formula & symmetry & case & lab value & functional & result \\
\hline
InLaN2 & R-3m, no. 166 & - & - & DFT (r2SCAN) & theoretical density 7.61 g cm⁻³; energy relative to competing phases 103 meV atom⁻¹; cohesive energy E_c 4.69 eV atom⁻¹ \\
CaO2 & Immm & - & CaO2 (I4/mmm): formation enthalpy = -157.5 kcal/mol & DFT (r2SCAN) & heat of formation -2.1 eV atom⁻¹ \\
ZrScN2 & P6_3/mmc, no. 194 & spin-orbit: if heavy & - & DFT (r2SCAN) & phonon-limited resistivity at 300 K along the most conductive direction (r2SCAN, with any spin-orbit correction) 21.51 μΩ·cm; resistivity along the most resistive direction divided by that along the least resistive (r²SCAN, any spin-orbit correction included) 1.29; ρ_ph(77 K) from Ziman's formula (r2SCAN, with any SOC correction) 1.36 μΩ·cm; temperature coefficient of the phonon-limited resistivity at 300 K (r2SCAN, with any spin-orbit correction) 0.482 % per K; r2SCAN Drude scattering time τ of electrons at 300 K, including any SOC correction 13.3 fs; Drude plasma frequency from r2SCAN, SOC-corrected where applicable 3.82 eV \\
chalcopyrite CuGaTe2 & I-42d & - & thermal conductivity = 7.4 W/(m K) (300 K) & Boltzmann equation in r2SCAN+rVV10 & relative coherence contribution to the lattice thermal conductivity at 300 K (BTE, r2SCAN) 1.21 %; max-to-min anisotropy ratio of the phonon thermal conductivity at 300 K from r²SCAN BTE calculations 1.00; lattice contribution to the thermal conductivity along the least conducting axis at 300 K, calculated by solving the BTE with the r²SCAN functional 13.14 W/(m·K); r2SCAN Boltzmann-equation mean phonon linewidth relative to frequency at 300 K 1.00 %; lattice thermal conductivity (κ_xx + κ_yy + κ_zz)/3 at 300 K (r2SCAN, BTE) 13.15 W/(m·K) \\